Calculated properties

PET-MAD-S 1.6 (machine-learned potential) gives monoclinic Mg4ZnSeTe4 [Cm] a cell volume per atom of 31.1 Å^3/atom.
PET-OMat-S (machine-learned potential) gives tetragonal triiron boride [I-42m] a cell volume per atom of 9.6 Å^3/atom.
HSE predicts that CdMg5SSe5 [P3m1] has a cell volume per atom of 26.1 Å^3/atom.
PET-OMAD-S (machine-learned potential) predicts that rhombohedral SrSnZr2O6 [R3] has a cell volume per atom of 15.4 Å^3/atom.
Experimentally, Ba2MnO3 (Cc) has a volume of 17.88 Å³/atom (diffraction). rigid-ion Morse (force field) gives Ba2MnO3 [P-3m1] a cell volume per atom of 17.0 Å^3/atom.
When unstrained La2O3 (Ia-3) is measured, the volume is 18.62 Å³/atom (diffraction). LAK predicts that hexagonal lanthanum(III) oxide [P-3m1] (+1% uniaxial strain along [11-20]) has a cell volume per atom of 17.0 Å^3/atom.
TM gives trigonal Pb3Au2Zn2P4 [P-3m1] a cell volume per atom of 21.2 Å^3/atom.
PET-MAD-S 1.6 (machine-learned potential) predicts that tetragonal CaAgSn2 [P4/nmm] has a cell volume per atom of 24.9 Å^3/atom.
PBEsol+D3(BJ) gives tetragonal NpSi3 [P4/mmm] (+2.4% biaxial strain in the (001) plane) a cell volume per atom of 15.3 Å^3/atom.
PET-OMat-S (machine-learned potential) predicts that tetragonal URhSi5 [P4/mmm] has a cell volume per atom of 16.0 Å^3/atom.
GGA-PBEsol predicts that Co5Cu4Ge2Sb [P3m1] has a cell volume per atom of 12.0 Å^3/atom.
PET-OMat-S (machine-learned potential) predicts that Co6HfGe4 [P-6m2] has a cell volume per atom of 13.0 Å^3/atom.
r2SCAN+rVV10 gives tetragonal WNi4Al3 [I4/mmm] a cell volume per atom of 12.2 Å^3/atom.
Experimentally, CrS (P63/mmc) has a volume of 14.81 Å³/atom (diffraction). r2SCAN+rVV10 gives hexagonal chromium monosulfide [P63/mmc] (remark: not the ground state) a cell volume per atom of 16.5 Å^3/atom.
GGA-PBEsol predicts that tetragonal Ta4Rh [I4/m] (-3% biaxial strain in the (001) plane) has a cell volume per atom of 16.4 Å^3/atom.
DFT-LDA gives SbOI [P4/nmm] a cell volume per atom of 22.0 Å^3/atom.
GGA-PBEsol gives trigonal PtAuSb2 [P-3m1] a cell volume per atom of 22.0 Å^3/atom.
HSE gives monoclinic Sr2ZrIrO6 [C2/m] (at 6 GPa) a cell volume per atom of 12.5 Å^3/atom.
MACE-MPA-0 (machine-learned potential) predicts that D022 vanadium trialuminide [I4/mmm] (-1% biaxial strain in the (110) plane) has a cell volume per atom of 14.0 Å^3/atom.
GGA-PBEsol predicts that tetragonal Nb2Rh3 [I4/mmm] has a cell volume per atom of 15.4 Å^3/atom.
CHGNet 0.3.0 (machine-learned potential) predicts that tetragonal CuMoFe2Pt4 [P4/mmm] has a cell volume per atom of 14.3 Å^3/atom.
GGA-PBEsol gives rhombohedral InAgS [R-3m] a cell volume per atom of 23.6 Å^3/atom.
GGA-PBEsol gives tetragonal WAu4 [I4/m] a cell volume per atom of 16.6 Å^3/atom.
GGA-PBEsol gives trigonal ScAl6GaN8 [P3m1] (+3.6% uniaxial strain along [0001]) a cell volume per atom of 11.3 Å^3/atom.